Within DFT (PBE), Sr₂TiRuO₆ (No. 123) (remark: doubtful: the k-mesh, or the interpolation on it, may be too coarse) is found to have a net spin moment of 0.02 μB/atom.
HfZrCr₂C₂N₂ (No. 156) (1 + 1 superlattice) was studied in HSE03 (remark: not the ground state), where its net spin moment equals 0.68 μB/atom.
Within DFT (PBEsol), Fe₆NiPt (No. 123) (1 + 1 superlattice) is found to have a net spin moment of 2.12 μB/atom.
Within DFT (PBEsol), MnNi₆Co (No. 38) is found to have a net spin moment of 1.05 μB/atom.
FeW (Pm-3m) (1 + 1 superlattice) was studied in WC, where its net spin moment equals 0.86 μB/atom.
MnCuCdIn (P4mm) was studied in DFT-LDA, where its net spin moment equals 0.79 μB/atom.
Within DFT (PBE), ordered CoGe₀.₅Si₀.₅ (No. 11) is found to have a net spin moment of 0.09 μB/atom.
Within PBE+D3(BJ), an atomically thin sheet of VTeSe (two layers, turned 180°, Se over a hollow) is found to have a net spin moment of 0.30 μB/atom.
Within DFT (PBE), Mn₂Pt₃Ni₃ (No. 47) is found to have a net spin moment of 1.15 μB/atom.
Within r2SCAN meta-GGA, FePt2Cu (P4/mmm) (remark: not the ground state) is found to have a net spin moment of 1.06 μB/atom.
VCrS₄ (No. 82) (1 + 1 superlattice) was studied in DFT-LDA, where its net spin moment equals 0.50 μB/atom.
Within r2SCAN meta-GGA, MnCoPtNi (No. 47) is found to have a net spin moment of 1.70 μB/atom.
Within PBE+D3(BJ), an atomically thin sheet of MnBi₂Te₄ (two layers, parallel, Te over a deeper Te) is found to have a net spin moment of 0.71 μB/atom.
Within r2SCAN meta-GGA, WFe₂Al (No. 225) is found to have a net spin moment of 0.23 μB/atom.
An atomically thin sheet of CrPI (two layers, parallel, P over a hollow) was studied in DFT-LDA, where its net spin moment equals 0.66 μB/atom.
CrFeTe₂ (No. 51) (1 + 1 superlattice) was studied in DFT (PBEsol) (remark: not the ground state), where its net spin moment equals 1.25 μB/atom.
MnFeCo₂ (No. 71) was studied in WC, where its net spin moment equals 2.10 μB/atom.
VSe₂ (No. 164) was studied in r2SCAN+rVV10 (remark: not the ground state), where its net spin moment equals 0.34 μB/atom.
An atomically thin sheet of VS₂ was studied in DFT (PBEsol), where its net spin moment equals 0.28 μB/atom.
FeCoPtNi (No. 123) was studied in DFT (PBEsol), where its net spin moment equals 1.34 μB/atom. Measurements on Fe0.25Co0.25Ni0.25Pt0.25 (alloy, Fm-3m) find a saturation moment per atom of 1.464 μB (magnetization isotherm at 50 K).
Within DFT (PBEsol), NbCr₂RuN₂ (No. 99) is found to have a net spin moment of 0.08 μB/atom.
An atomically thin sheet of VPO₃ (two layers, parallel, O over a deeper O) was studied in HSE06 hybrid DFT (remark: doubtful: the cells may be in different spin or electronic states, so their differences needn't come from the stated change), where its net spin moment equals 0.60 μB/atom.
An atomically thin sheet of Cr₂Se₂Te (two layers, turned 180°, Te over Se) was studied in DFT-LDA, where its net spin moment equals 1.20 μB/atom.
Within vdW-DF-C09, an atomically thin sheet of CrPCl (two layers, turned 180°, P over Cl) is found to have a net spin moment of 0.67 μB/atom.